* tetragonal PdCs2I2Cl4 (I4/mmm): r2SCAN+rVV10 volume 32.0 Å³ per atom; vs measured: volume = 33.15 Å³/atom (diffraction)
* Be3P2 (Cmmm), carriers: holes: HSE06 with spin-orbit coupling where it matters, averaged at 300 K, over all directions mean hole mass in HSE06 0.39 mₑ
* cubic Be5Pd (F-43m): r²SCAN formation energy -0.32 eV per atom
* ScHf2ZrN4 (P4/mmm), (111) surface: r²SCAN work function 2.26 eV
* GdSiBO5 (P21/c): r²SCAN largest atomic moment 6.85 μB
* cubic WAgO3 (Pm-3m): r2SCAN, for the best-conducting or the mean polarisation energy of the lowest plasmon for the best-conducting or the mean polarisation 2.29 eV
* triclinic NbNOF6(1 -1 0) slab (P-1): r²SCAN surface energy 0.11 J/m²
* orthorhombic Ti2CoNdPbSrO9 (Ima2): HSE (remark: 4f levels left out) computed band gap 2.47 eV
* tetragonal AuZnCuSiTe4 (I-4): r²SCAN magnetic moment 0.00 μB per atom
* tetragonal RhRu4FeSc4(0 0 1) slab (P4/m): r²SCAN surface energy 2.27 J/m²
* monoclinic MnNiMgF6 (P2_1/c): r2SCAN+U free path beyond which half of the heat is carried at 300 K by the Boltzmann equation in r2SCAN+U 28.0 nm, share of the heat-carrying phonons' scattering that is by four-phonon collisions at 300 K by the Boltzmann equation in r2SCAN+U 6.1 %
* monoclinic AlTlSe3 (Cc): r2SCAN+rVV10 volume 27.6 Å³ per atom
* tetragonal V3Cu2Sr2AgO12 (I4_1/a), temperature: 300: Boltzmann equation in PET-OMat, on a structure that the potential relaxed and DFT didn't mean lattice thermal conductivity at 300 K by the Boltzmann equation in a learned potential 0.82 W/(m K), lattice thermal conductivity in its best direction at 300 K by the Boltzmann equation in a learned potential 0.90 W/(m K), lattice thermal conductivity in its worst direction at 300 K by the Boltzmann equation in a learned potential 0.65 W/(m K), ratio of the best direction's lattice thermal conductivity to the worst's at 300 K by the Boltzmann equation in a learned potential 1.38, mean lattice thermal conductivity with one isotope of each element at 300 K by the Boltzmann equation in a learned potential 0.82 W/(m K), mean width of the phonons, as a share of their frequency, at 300 K by the Boltzmann equation in a learned potential 6.79 %
* tetragonal ZnCdI4 (I4_1cd), temperature: 300: r²SCAN lattice thermal conductivity in its best direction at 300 K by the Boltzmann equation in r2SCAN 0.23 W/(m K), mean lattice thermal conductivity with one isotope of each element at 300 K by the Boltzmann equation in r2SCAN 0.18 W/(m K), share of the heat-carrying phonons' scattering that is by four-phonon collisions at 300 K by the Boltzmann equation in r2SCAN 20.0 %, free path beyond which half of the heat is carried at 300 K by the Boltzmann equation in r2SCAN 14.0 nm, lattice thermal conductivity along a at 300 K by the Boltzmann equation in r2SCAN 0.16 W/(m K), lattice thermal conductivity along b at 300 K by the Boltzmann equation in r2SCAN 0.16 W/(m K)
* ilmenite-type lithium niobate: HSE electronic permittivity 3.90, lowest optical vibration at Γ 170 cm⁻¹, highest vibration at Γ, with the longitudinal shift 842 cm⁻¹; vs measured: LiNbO3 (R3c): electronic permittivity = 4.5 (single crystal, at 1060 nm, square of refractive index at 1.06 um)
* baddeleyite-type tantalum oxynitride: r²SCAN density 10.95 g/cm³, energy above competing phases -55 meV/atom, cohesive energy 7.34 eV/atom